Simulation summary

Formula, Space group, System, Theory, Computed band gap Eg [eV], measured
Al1 Ta1 Zr1, "Imma, no. 74", -, hybrid DFT (HSE06), 0.0, -
Sn1 Sr4 Te5, "I4/mmm, no. 139", -1.5% uniaxial strain along [001], evGW0@PBEsol, 1.3, -
As2 In3 P1, "Imm2, no. 44", -, DFT (r2SCAN), 0.4, "As2 In3 P1 (alloy, F-43m): band gap 0.7 eV (0 K, transmission edge and photoluminescence)"
Ga4 Mg1 O7, "C2/c, no. 15", at 6 GPa, hybrid DFT (HSE06), 4.7, -
Hf1 Te1, "Pnma, no. 62", -, TPSS, 0.0, -
Cu1 La1 S2, "P3m1, no. 156", at 1 GPa, r²SCANh, 2.4, -
Ba2 Mg1 S3, "Immm, no. 71", -, hybrid DFT (HSE06), 3.1, -
Ba1 La1 Te2, "R-3m, no. 166", +1% biaxial strain in the (0001) plane, HSEsol+SOC, 0.0, -
Cu1 Hf1 Hg1 Na1 S1 Se3, "P1, no. 1", -, DFT (LDA), 0.3, -
Ge3 S1 Se1 Te4, "P3m1, no. 156", -, DFT (LDA), 0.0, -
Co7 Ir1, "Fm-3m, no. 225", -, DFT (r2SCAN), 0.0, -
Pd2 Si3, "P6_3/mmc, no. 194", -, hybrid DFT (HSE06), 0.0, -
Zn2SSe, Cm, -, M06-SX, 2.9, -
Ge1 Li2 Se3, "Imm2, no. 44", -, DFT (r2SCAN), 0.9, -
cubic CaZrF6, Fm-3m, -, QSGW, 13.3, -
Br4 Cs3 Rb1, "Cmmm, no. 65", +2% uniaxial strain along [001], DD-RSH-CAM, 7.6, -